Within DFT-HSE06, hexagonal Sc2SeP (P63/mmc) is found to have an E_f of -1.9 eV/atom.
Within optB88-vdW, KLiCu2Br4 (I222) is found to have an E_f of -1.2 eV/atom.
Within DFT-r2SCAN, trigonal VMo2Co9 (P-3m1) is found to have an average DOS within approximately ±0.4 eV of the Fermi level of 0.852 states/eV per atom, an ω_max(Γ) of the simulation cell of 300.3 cm^-1 and an energy relative to the composition-weighted average of VCo3 and MoCo3 in their Pm-3m forms of 16.61 meV per atom.
CsKBe2Br6 (Cm) (-1.5% biaxial strain in the (100) plane) was studied in PBEsol+D3(BJ), where its calculated direct gap Eg,dir equals 4.683 eV.
Within HSE06+D3(BJ), beta-C2H2O4 (at 1 GPa) is found to have a calculated direct gap Eg,dir of 5.265 eV.
In3SnGe2Sb3 (R3) was studied in vdW-DF3-opt1, where its volume per atom equals 27 Å³/atom.
Within DFT-r2SCAN, monoclinic CsBrF2 (C2/m) is found to have a volume per atom of 31 Å³/atom.
trigonal Co5IrNi3 (P31m) was studied in DFT (LDA), where its average DOS within approximately ±0.2 eV of the Fermi level equals 1.384 states/eV per atom, its degree of spin polarisation around EF equals -30.76 % and its maximum local spin moment equals 1.638 Bohr magnetons.
NbGa (P21/m) was studied in AM05, where its average DOS within approximately ±0.4 eV of the Fermi level equals 0.316 states/eV per atom.
YPdIn (P-62m) was studied in AM05, where its average DOS within approximately ±0.2 eV of the Fermi level equals 0.683 states/eV per atom.
Within PBEsol+DMFT, CoGaSn (F-43m) is found to have a largest screened d-shell local moment in the paramagnetic phase of 0.151 Bohr magnetons, a largest instantaneous d-electron local moment of 1.338 Bohr magnetons and a quasiparticle mass enhancement factor m*/mb of 1.295.
PbHg2ZnTe4 (P-4m2) was studied in MS-B86bl (remark: doubtful: the gap is so narrow that the bands may be inverted), where its effective mass of electrons equals 0.15 m_0.
Within B3PW91, inverse perovskite Sr3NSb is found to have a calculated band gap of 1.3 eV. As measured, it has a band gap of 1.15 eV (powder, diffuse reflectance).
Within DFT-r2SCAN, tetragonal V2Pt3Zn (P4/mmm) (uniaxially strained by -0.75% along [001]) is found to have a lattice parameter a of 2.734 angstrom, a c of 11.25 angstrom, a density of 14.85 g cm⁻³, an average nearest-neighbor distance ⟨dNN⟩ of 2.677 angstrom, a minimum first-shell coordination distance d_min of Pt of 2.660 angstrom and a longest center-to-vertex distance in the Pt coordination polyhedron of 2.734 angstrom.
monoclinic K2CaPbO4 (P2/m) was studied in DFT-HSE06 (remark: without LO-TO splitting), where its highest phonon wavenumber at q = 0 (without LO–TO splitting) equals 491 cm^-1.
trigonal Mg2ZnAs2 (P3m1) (-2.25% biaxial strain in (0001), no Poisson relaxation) was studied in DFT-HSE06, where its calculated direct gap Eg,dir equals 1.814 eV.
Within DFT-HSE06, A15 V3Au (+2.4% biaxial strain in (001), no Poisson relaxation) (remark: doubtful: the average over energy may be far from the value at the Fermi level itself, and can even change the other way) is found to have an average DOS within approximately ±0.2 eV of the Fermi level of 0.781 states/eV per atom.
WC (Fm-3m) was studied in DFT-PBEsol (remark: doubtful), where its average electron speed at the Fermi level equals 7.452 10⁵ m/s.
Within DFT-PBEsol, InAl4P5 (R3m) (at 1.5 GPa) is found to have a volume per atom of 21 Å³/atom.
trigonal Cd5HgSe4Te2 (P3m1) was studied in r²SCAN-L, where its E_f equals -0.5 eV/atom.
monoclinic TiPt3S3Se5 (Pm) (constrained to the ZrPt3S3Se5 lattice) was studied in rVV10, where its lowest q = 0 optical phonon frequency ν_opt (minus sign if imaginary) equals -44.12 cm^-1.
trigonal LaMn2Sb2 (P-3m1) was studied in MACE-MPA-0 (machine-learned potential), where its E_f equals -0.3 eV/atom.
Within r²SCAN+SOC, YZnGa5 (P4/mmm) is found to have an E_f of -0.3 eV/atom.
orthorhombic WNiB (Cmcm) was studied in PET-OMat-S (machine-learned potential), where its lowest q = 0 optical phonon frequency ν_opt (minus sign if imaginary) equals 142.2 cm^-1.